We ran DFT (r2SCAN) on TmBiS3 [R-3] and found that its volume is 26 Å³ per atom.
We ran DFT (r2SCAN) on zircon-type SmVO4 and found that its volume is 14 Å³ per atom. In experiments on it, the volume is 13.89 Å³/atom (diffraction).
We ran DFT (r2SCAN) on BaIr2Ge2 [I4/mmm] and found that its volume is 21 Å³ per atom.
When barium zinc nitride (Ba2ZnN2) [Ibam] is calculated with r2SCAN+rVV10, the volume is 19 Å³ per atom. In the lab, Ba2ZnN2 (I4/mmm) shows a volume of 22.51 Å³/atom (diffraction).
When NdCuAl3 intermetallic [I4mm] is calculated with DFT (r2SCAN), the volume is 19 Å³ per atom.
We ran r2SCAN+rVV10 on CdBeSiSe4 [I-4] and found that its volume is 23 Å³ per atom.
We ran r2SCAN+rVV10 on γ''-NbNi3 [I4/mmm] and found that its volume is 12 Å³ per atom. In the lab, it shows a volume of 12.14 Å³/atom (diffraction).
We ran DFT (r2SCAN) on CsPd3Pb5 [P6/mmm] and found that its volume is 30 Å³ per atom.
When α-ScO(OH) [Pnma] is calculated with DFT (r2SCAN), the volume is 10 Å³ per atom.
When ruthenium rhodium germanide (RuRh2Ge2) [P-3m1] is calculated with DFT (r2SCAN), the volume is 15 Å³ per atom.
We ran r2SCAN+rVV10 on YSb2O4Cl [P4/mmm] and found that its volume is 15 Å³ per atom.
We ran DFT (r2SCAN) on barium magnesium silicide (Ba2MgSi2) [Cmcm] and found that its volume is 30 Å³ per atom.
When barium beryllium oxide (BaBe3O4) [P-62c] is calculated with DFT (r2SCAN), the volume is 11 Å³ per atom.
When ThOs intermetallic [Pm-3m] is calculated with DFT-PBE, the volume is 23 Å³ per atom.
We ran DFT (r2SCAN) on SnIF [Pnma] and found that its volume is 29 Å³ per atom.
When chromium aluminum germanide (CrAlGe) [Fdd2] is calculated with DFT (r2SCAN), the volume is 15 Å³ per atom.